{"formula": "orthorhombic perovskite CdSnO₃", "xc": "HSEsol", "computed minimum vertical gap between the valence and conduction bands [eV]": 2.72, "computed band gap in the presence of spin-orbit coupling [eV]": 2.72, "density [g/cc]": 7.88, "E_hull (compound itself excluded from the hull) [meV per atom]": 12, "experiment": "band gap 3.0 eV (powder), density 7.615 g/cm³ (perovskite type, X-ray cell volume)"}
{"formula": "pyrochlore Mn₂In₂O₇", "xc": "DFT-HSE06", "computed minimum vertical gap between the valence and conduction bands [eV]": 3.15, "density [g/cc]": 6.59, "E_hull (compound itself excluded from the hull) [meV per atom]": -9}
{"formula": "Ga₄NbO₈", "sg": "C2/m", "xc": "DFT-HSE06", "computed minimum vertical gap between the valence and conduction bands [eV]": 1.79}
{"formula": "In₂Te₂S", "sg": "Cc", "xc": "DFT-HSE06", "computed minimum vertical gap between the valence and conduction bands [eV]": 0.99, "computed band gap in the presence of spin-orbit coupling [eV]": 0.91}
{"formula": "Ba₂Ru₃O₈", "sg": "C2/m", "xc": "DFT-HSE06", "computed minimum vertical gap between the valence and conduction bands [eV]": 1.95}
{"formula": "wurtzstannite Cu₂ZnGeS₄", "xc": "DFT-HSE06", "computed minimum vertical gap between the valence and conduction bands [eV]": 1.82, "computed band gap in the presence of spin-orbit coupling [eV]": 1.82, "experiment": "smallest direct gap 2.38 eV (300 K, electrolyte electroreflectance), band gap 2.07 eV (10 K, polarized absorption)"}
{"formula": "AlSiP₃", "sg": "Pnma", "xc": "DFT-HSE06", "computed minimum vertical gap between the valence and conduction bands [eV]": 1.89}
{"formula": "ZnGa₂GeN₄", "sg": "I4̄2m", "xc": "r2SCANh", "computed minimum vertical gap between the valence and conduction bands [eV]": 2.88, "computed band gap in the presence of spin-orbit coupling [eV]": 2.88, "density [g/cc]": 6.15, "E_hull (compound itself excluded from the hull) [meV per atom]": 8, "experiment": "ZnGa2GeN4 (alloy, P63mc): band gap 3.02 eV"}
{"formula": "ordered Cd₀.₂Zn₀.₈O", "sg": "Cmc2₁", "xc": "DFT-HSE06", "computed minimum vertical gap between the valence and conduction bands [eV]": 2.10, "computed band gap in the presence of spin-orbit coupling [eV]": 2.09}
{"formula": "HgZn₂Te₃", "sg": "Imm2", "xc": "r2SCAN+rVV10", "computed minimum vertical gap between the valence and conduction bands [eV]": 0.91}
{"formula": "HfW₂O₈", "sg": "C2/c", "xc": "DFT-HSE06", "computed minimum vertical gap between the valence and conduction bands [eV]": 5.05}
{"formula": "CsVOF₃", "sg": "Pbam", "xc": "DFT-HSE06", "computed minimum vertical gap between the valence and conduction bands [eV]": 4.33, "computed band gap in the presence of spin-orbit coupling [eV]": 4.32}
{"formula": "Ca₃PbS₄", "sg": "Pmmm", "xc": "DFT-HSE06", "computed minimum vertical gap between the valence and conduction bands [eV]": 2.82, "computed band gap in the presence of spin-orbit coupling [eV]": 2.06}
{"formula": "LiNdGeO₄", "sg": "Pbcn", "xc": "DFT-HSE06", "remark": "4f levels left out", "computed minimum vertical gap between the valence and conduction bands [eV]": 6.10, "computed band gap in the presence of spin-orbit coupling [eV]": 6.10}
{"formula": "Ba2RuO5", "sg": "I4mm", "xc": "DFT-HSE06", "computed minimum vertical gap between the valence and conduction bands [eV]": 2.30, "computed band gap in the presence of spin-orbit coupling [eV]": 1.99}
{"formula": "rock-salt ScN", "xc": "DFT-HSE06", "computed minimum vertical gap between the valence and conduction bands [eV]": 2.00, "experiment": "smallest direct gap 2.1 eV (rock-salt)"}
{"formula": "CdGa₆Te₁₀", "sg": "C2", "xc": "DFT-HSE06", "computed minimum vertical gap between the valence and conduction bands [eV]": 1.46}
{"formula": "alpha-SrCN₂", "sg": "Pnma", "xc": "DFT-HSE06", "computed minimum vertical gap between the valence and conduction bands [eV]": 5.43, "computed band gap in the presence of spin-orbit coupling [eV]": 4.80, "density [g/cc]": 3.16, "E_hull (compound itself excluded from the hull) [meV per atom]": 5}
{"formula": "Ba₂La₂Co₄O₁₁", "sg": "Pmmm", "xc": "DFT-HSE06", "computed minimum vertical gap between the valence and conduction bands [eV]": 2.35, "density [g/cc]": 6.66, "E_hull (compound itself excluded from the hull) [meV per atom]": 12}
{"formula": "Sm2O3", "sg": "P-3m1", "xc": "DFT-HSE06", "remark": "4f levels left out", "computed minimum vertical gap between the valence and conduction bands [eV]": 5.91, "experiment": "Sm2O3 (cubic, Ia-3): band gap 5.0 eV"}
{"formula": "PbZnC₈O₈N₁₂H₂₀Cl₄", "sg": "P1̄", "xc": "HSE06+D3", "computed minimum vertical gap between the valence and conduction bands [eV]": 5.29, "computed band gap in the presence of spin-orbit coupling [eV]": 4.85, "density [g/cc]": 2.35, "E_hull (compound itself excluded from the hull) [meV per atom]": 31}
{"formula": "CdO", "sg": "Fm3̄m", "xc": "DFT-r2SCAN", "computed minimum vertical gap between the valence and conduction bands [eV]": 1.46, "experiment": "smallest direct gap 2.26 eV (polycrystal, optical, degenerate n-type, annealed at 900 C, Burstein-shifted, photocurrent spectroscopy)"}
{"formula": "Gd2SCl4", "sg": "C2/c", "xc": "DFT-HSE06", "computed minimum vertical gap between the valence and conduction bands [eV]": 4.68}
{"formula": "LaCuW₂O₈", "sg": "P1̄", "xc": "DFT-HSE06", "computed minimum vertical gap between the valence and conduction bands [eV]": 2.98, "density [g/cc]": 7.05, "E_hull (compound itself excluded from the hull) [meV per atom]": 10}
{"formula": "NaYI₄", "sg": "P2/c", "xc": "DFT-HSE06", "computed minimum vertical gap between the valence and conduction bands [eV]": 3.99}
{"formula": "CuAlSnSe₄", "sg": "I4̄", "xc": "DFT-HSE06", "computed minimum vertical gap between the valence and conduction bands [eV]": 1.58, "computed band gap in the presence of spin-orbit coupling [eV]": 1.51, "experiment": "CuAlSnSe4 (tetragonal): band gap 1.9 eV"}
{"formula": "Ca₄Ta₆O₁₉", "sg": "I23", "xc": "r2SCANh", "computed minimum vertical gap between the valence and conduction bands [eV]": 4.16, "computed band gap in the presence of spin-orbit coupling [eV]": 4.17, "density [g/cc]": 6.51, "E_hull (compound itself excluded from the hull) [meV per atom]": 118}
{"formula": "CdSb₄Te₇", "sg": "P3̄m1", "xc": "HSE06+D3", "computed minimum vertical gap between the valence and conduction bands [eV]": 0.30, "computed band gap in the presence of spin-orbit coupling [eV]": 0.06, "density [g/cc]": 6.94, "E_hull (compound itself excluded from the hull) [meV per atom]": 9}
{"formula": "ordered In₀.₇₅Ga₀.₂₅Sb", "sg": "P4̄3m", "xc": "DFT-HSE06", "computed minimum vertical gap between the valence and conduction bands [eV]": 0.40, "computed band gap in the presence of spin-orbit coupling [eV]": 0.15}
{"formula": "Cd3TeS2", "sg": "Cc", "xc": "DFT-HSE06", "computed minimum vertical gap between the valence and conduction bands [eV]": 1.69, "computed band gap in the presence of spin-orbit coupling [eV]": 1.57}
{"formula": "TiGeO₄", "sg": "Cmmm", "xc": "DFT-HSE06", "computed minimum vertical gap between the valence and conduction bands [eV]": 2.97, "density [g/cc]": 5.20, "E_hull (compound itself excluded from the hull) [meV per atom]": 24}
{"formula": "KLiZnP₂O₇", "sg": "P2₁/c", "xc": "DFT-HSE06", "computed minimum vertical gap between the valence and conduction bands [eV]": 6.50}